First-principles data

crystal	symmetry	system	method	remark	result	measured
Na2SeO4	Fddd, #70	-	r2SCAN	-	mean atomic volume 13.8 Å^3/atom	volume = 13.94 Å³/atom (diffraction)
YB4	P4/mbm, #127	neutral V_B defect (site 1 of 3), 40-atom cell	r2SCAN	-	average displacement of first-nearest-neighbor atoms away from the defect site 0.036 Å; maximum change in position of a host atom 0.262 Å	-
BiSb3Se2Te4	Cm	-	PET-MAD-S 1.6+D3(BJ) (machine-learned potential)	-	arithmetic mean of the Voigt and Reuss shear moduli 17.29 GPa; Hill Young's modulus EH 43.07 GPa; Poisson's ratio from the Hill-averaged bulk and shear moduli 0.245	-
InFe3O6	R3, #146	Mn_Fe defect (site 3 of 3), 1 in 12	PBEsol	doubtful	substitution energy -1.26 eV	-
Ga2AlSb3(11-20) slab	P3m1, #156	6.6 Å film	HSE06@PBE	-	ionization potential 5.00 eV	-
θ-Al2Cu(101) slab	-	5.6 Å film	PBEsol	-	γ_surf 1.30 J m⁻²	-
Mg3Zn2CdTe6	P31m	(10-10) surface, 20.1 Å film	PBE0@PBE	-	calculated min. direct gap 3.150 eV	-
HfTaAlC	P-3m1, #164	neutral V_Hf defect, 32-atom cell, from the pure elements	MACE-MPA-0 (machine-learned potential)	-	energy of formation 4.34 eV	-
TiGaSb	Fdd2	(100) surface, 5.3 Å film	LDA	-	work function 4.53 eV	-
NbSiC2	P3m1	(11-20) surface, 6.4 Å film	PBEsol	-	density of states N(E) averaged over approximately EF ± 0.2 eV 0.326 states/eV per atom	-
HfNiSi	F-43m	(110) surface, 4.0 Å film	PBEsol	-	average distance from each atom to its closest neighbor 2.361 Å; slab thickness between the outermost nuclei 1.983 Å; shortest nearest-neighbor distance 2.327 Å	-
PtZnO2	P4/nmm	-	HSE06@PBE	-	calculated band gap Eg 2.15 eV	-
GeFe2O4	Fd-3m	-	RPBE	-	calculated band gap Eg 0.00 eV	optical gap = 2.3 eV (spinel, single crystal, approximate, optical absorption edge)
SnGeCr2Te6	-	sheet	PBE+U	doubtful	electron affinity (EA) 4.24 eV	-
cuprite (Cu2O)	-	(111) surface, 7.3 Å film	vdW-DF-C09	-	ionization potential 5.06 eV	ionisation energy = 5.54 eV (cuprite, simple cubic, (111) face, 300 K, photoemission with 6 eV laser light)
zinc-blende ZnS(110) slab	-	9.5 Å film	PBE0@PBE	-	calculated min. direct gap 4.287 eV	bulk ZnS (zincblende, F-43m): band gap = 3.68 eV (300 K)
rock-salt ZrN	Fm-3m, #225	-	PBE	-	heat of formation -1.76 eV per atom	formation enthalpy = -372 kJ/mol (298 K)
HfO2	P4_2/nmc, #137	-	PBEsol	-	calculated min. direct gap 4.642 eV	HfO2 (phase not stated): smallest direct gap = 5.9 eV
PdNiGeSi(001) slab	P2_1, #4	11.1 Å film	r2SCAN	-	γ_surf 0.99 J m⁻²	-
Ti2ZrTaGe4Si4	C222, #21	-	r2SCAN	-	heat of formation -0.41 eV per atom	-
HfTiS2Se2	Cm, #8	-	PBE	doubtful	density of states N(E) averaged over approximately EF ± 0.2 eV 0.101 states/eV per atom	-
vacancy-ordered double perovskite Cs2TeI6(111) slab	-	20.1 Å film	PBEsol	-	γ_surf 0.06 J m⁻²	-
Ga2Al3As3Sb2	R3m, #160	-	PBE	-	calculated band gap Eg 0.00 eV	-
SnPtSe4	C2/m	sheet, 3 layers	PBE+D3(BJ)	-	cleavage energy Ecl 0.44 J m⁻²	-